{"formula": "LaThCu4", "sg": "P6/mmm", "case": "H_i defect", "xc": "DFT (r2SCAN)", "H binding energy (one added atom) [eV]": 0.44, "ΔV_rel(H_i) [Å³]": 3.3, "ΔM_tot of the cell on adding one H atom [μB]": 0.00}
{"formula": "cadmium dichloride", "sg": "P42/nmc", "measured": "CdCl2 (R-3m): volume 24.94 Å³/atom (diffraction)", "xc": "r2SCAN+D4", "V/N [Å³ per atom]": 24.8}
{"formula": "YPd", "sg": "Cmcm", "xc": "DFT (r2SCAN)", "calculated density [g/cm^3]": 7.27, "energy relative to the most stable decomposition products [meV per atom]": -62, "cohesion energy [eV per atom]": 5.03, "DOS(EF) [per eV per atom]": 0.65}
{"formula": "BaAg2SnS4", "sg": "I222", "measured": "density 5.022 g/cm³ (orthorhombic, X-ray density)", "xc": "r2SCAN+rVV10", "calculated density [g/cm^3]": 5.04, "energy relative to the most stable decomposition products [meV per atom]": -30, "cohesion energy [eV per atom]": 3.97}
{"formula": "−2%-strained heterostructure on GaN with the barrier sequence (AlN)_10(GaN)_2, a top contact of TiN and In incorporated in channel plane 4", "xc": "Our DFT code (PBE)", "remark": "planes in order from the GaN", "sheet density [10¹²/cm²]": 23.8, "mean height of the potential barrier [eV]": 1.84, "minimum rumpling of a nitride plane [Å]": 0.60, "2DEG depth [Å]": 8.11, "energy splitting between quantized subbands [eV]": 1.15}
{"formula": "NaAu(IO3)4", "sg": "C2", "xc": "DFT (r2SCAN)", "ΔHf [eV per atom]": -0.42}
{"formula": "AgInTe2", "sg": "I-42d", "measured": "formation enthalpy -123 kJ/mol", "xc": "DFT (r2SCAN)", "ΔHf [eV per atom]": -0.38}
{"formula": "RaCuN", "sg": "P42/mmc", "xc": "r2SCAN+rVV10", "calculated density [g/cm^3]": 8.20, "energy relative to the most stable decomposition products [meV per atom]": 134, "cohesion energy [eV per atom]": 3.79, "DOS(EF) [per eV per atom]": 0.21}
{"formula": "Rh6AgGe4", "sg": "P-6m2", "xc": "DFT (r2SCAN)", "ΔHf [eV per atom]": -0.43}
{"formula": "La3Ru7B2", "sg": "R-3m", "xc": "DFT (r2SCAN)", "maximum on-site magnetic moment [μB]": 0.35, "Js [T]": 0.15, "modulus of the electron spin polarization P(EF) [%]": 19, "energy gain of the FM state over the most stable alternative spin configuration [meV per magnetic atom]": 5}
{"formula": "ClV⁺ in 3C-SiC with back Sn at (−2, −2, −2)% strain", "xc": "VASP (PBE)", "axial zero-field splitting [MHz]": 1529, "transverse zero-field splitting E [MHz]": 53.1, "a_iso(¹³C) at C1 [MHz]": 52.0, "anisotropic hyperfine constant b of ¹³C at C1 [MHz]": 18.5}
{"formula": "SrNi12B6", "sg": "R-3m", "case": "(11-20) surface, no spin", "xc": "DFT (r2SCAN)", "surface energy per unit area [J/m^2]": 2.27}
{"formula": "1T-titanium disulphide", "measured": "density 3.22 g/cm³ (hexagonal)", "xc": "r2SCAN+D4", "calculated density [g/cm^3]": 3.18, "energy relative to the most stable decomposition products [meV per atom]": -28}
{"formula": "ThPt2", "sg": "I4/mmm", "case": "(001) surface", "xc": "r2SCAN+rVV10", "work function Φ [eV]": 3.65}
{"formula": "WRe2AlSi", "sg": "I4mm", "xc": "DFT (r2SCAN)", "calculated density [g/cm^3]": 14.34, "energy relative to the most stable decomposition products [meV per atom]": 47, "cohesion energy [eV per atom]": 6.54, "DOS(EF) [per eV per atom]": 0.38}
{"formula": "Li-doped (10^20.7 cm⁻³) CdTe alloyed with 50% ZnTe and grown at 1000 °C with an anion share of 1", "xc": "VASP (PBEsol)", "remark": "in holes, at the solubility limit", "base-10 logarithm of the doping limit per cm³": 20.35}
{"formula": "ZrTiAs(001) slab", "sg": "I4/mmm", "xc": "RPBE", "RPBE ΔE_ads(*H) [eV]": -0.37}
{"formula": "RbAl(SeO4)2", "sg": "P-3", "xc": "DFT (r2SCAN)", "calculated density [g/cm^3]": 3.70, "energy relative to the most stable decomposition products [meV per atom]": -47, "cohesion energy [eV per atom]": 4.18}
{"formula": "TiN: the TiN(001) surface with 2 O, 1 W and 3 H added, structure 69eed7", "xc": "Our DFT code (PBEsol)", "E_rel (start = 0) [eV]": 0.54}
{"formula": "BaPt2", "sg": "P6/mmm", "xc": "DFT (PBE)", "calculated density [g/cm^3]": 11.06, "cohesion energy [eV per atom]": 5.07, "DOS(EF) [per eV per atom]": 0.16}
{"formula": "DyOs2AlC", "sg": "Cmcm", "xc": "DFT (r2SCAN)", "calculated density [g/cm^3]": 12.28, "DOS(EF) [per eV per atom]": 0.883}
{"formula": "CuSnF6", "sg": "P-1", "xc": "DFT (r2SCAN)", "magnetic moment per atom [μ_B/atom]": 0.00}
{"formula": "KBiCo2O6", "sg": "P312", "xc": "DFT (r2SCAN)", "magnetic moment per atom [μ_B/atom]": 0.00}
{"formula": "CaCu5-type SrCu5", "measured": "volume 16.21 Å³/atom (diffraction)", "xc": "DFT (r2SCAN)", "V/N [Å³ per atom]": 15.7}
{"formula": "GaAs, doped with 10^19.25 cm⁻³ Be, grown at 900 °C with anion share 0.54", "xc": "HSE (33% exact exchange) defect energies in mass action", "log10 hole carrier concentration (cm-3)": 19.25, "log10 of the compensating charge density in cm⁻³": 14.81, "log₁₀ of the solubility C_sol in cm⁻³": 20.22, "supersaturation in energy terms [eV]": -0.466}
{"formula": "CeZrRe3Os", "sg": "P-3m1", "xc": "DFT (PBE)", "magnetic moment per atom [μ_B/atom]": 0.00}
{"formula": "4H polytype of SiC containing 10^17.5 Al atoms/cm³ and 10^17.2 Sn atoms/cm³ as dopants after growth at 1700 °C in a 10^−1 bar hydrogen ambient with anion share 0.5", "xc": "Our DFT code (r2SCAN)", "remark": "hydrogen from H2 or its compound with the anion, whichever gives it the lower chemical potential", "log10 hole carrier concentration (cm-3)": 17.09, "log10 of the compensating charge density in cm⁻³": 12.39, "log₁₀ of the solubility C_sol in cm⁻³": 20.10, "supersaturation in energy terms [eV]": 0.614}
{"formula": "PdPtSi", "sg": "C2/m", "xc": "DFT (PBEsol)", "theoretical electronic band gap [eV]": 0.00}
{"formula": "KAlSe2", "sg": "I-42d", "xc": "DFT (r2SCAN)", "V/N [Å³ per atom]": 28.7}
{"formula": "Rb6Sr3P4S16", "sg": "I-4", "case": "non-spin-polarized", "xc": "r2SCAN+rVV10", "calculated density [g/cm^3]": 2.89, "cohesion energy [eV per atom]": 3.83}
{"formula": "CsYMgSe3", "sg": "Cmcm", "xc": "the study of doping limits (r2SCAN, against HSE06's band edges)", "p-type pinning energy relative to the VBM [eV]": 0.16, "n-type doping limit below the conduction band minimum [eV]": 0.09}
{"formula": "HoPt2Si2", "sg": "P4/nmm", "case": "H_i defect", "xc": "DFT (r2SCAN)", "remark": "4f moments left out", "H binding energy (one added atom) [eV]": -0.54, "ΔV_rel(H_i) [Å³]": 2.1, "ΔM_tot of the cell on adding one H atom [μB]": 0.00}